Calculated properties

Calculations on ScTiNbB6 (P-6m2) with DFT (r2SCAN) yield a calculated VBM–CBM gap of 0.0 eV.
Calculations on SnAs2 (Pbam) with hybrid DFT (HSE06) yield an enthalpy of formation of 0.0 eV atom⁻¹.
With r²SCAN with the gap of HSE06, with independent particles, we obtain for Cu4Pb9Se9S2 (C2/m) an extinction coefficient k of the film at 365 nm of 2.82 and a film RI at 365 nm of 4.41.
With r²SCAN+rVV10, we obtain for BeHgSe2 (I-42d) a mass density of 6.90 g/cc, an energy above the lowest-energy combination of other phases of 31 meV atom⁻¹ and a cohesion energy of 3.06 eV atom⁻¹.
With DFT (r2SCAN), we obtain for the (01-12) surface of SrCu2S2 (P-3m1) a specific surface energy of 0.4 J/m^2.
Calculations on K12MoO6 (R-3) with r²SCAN, from the optical spectrum yield an intraband plasma energy ħω_p of 1.96 eV.
Calculations on Nb5YC6 (C2/m) with DFT (PBEsol) yield a B0 of 284 GPa.
In the lab, SiO2 (P3121) shows a volume of 12.62 Å³/atom (diffraction). Calculations on silica (SiO2) (Fdd2) with DFT (r2SCAN) yield a cell volume per atom of 12 Å³ per atom.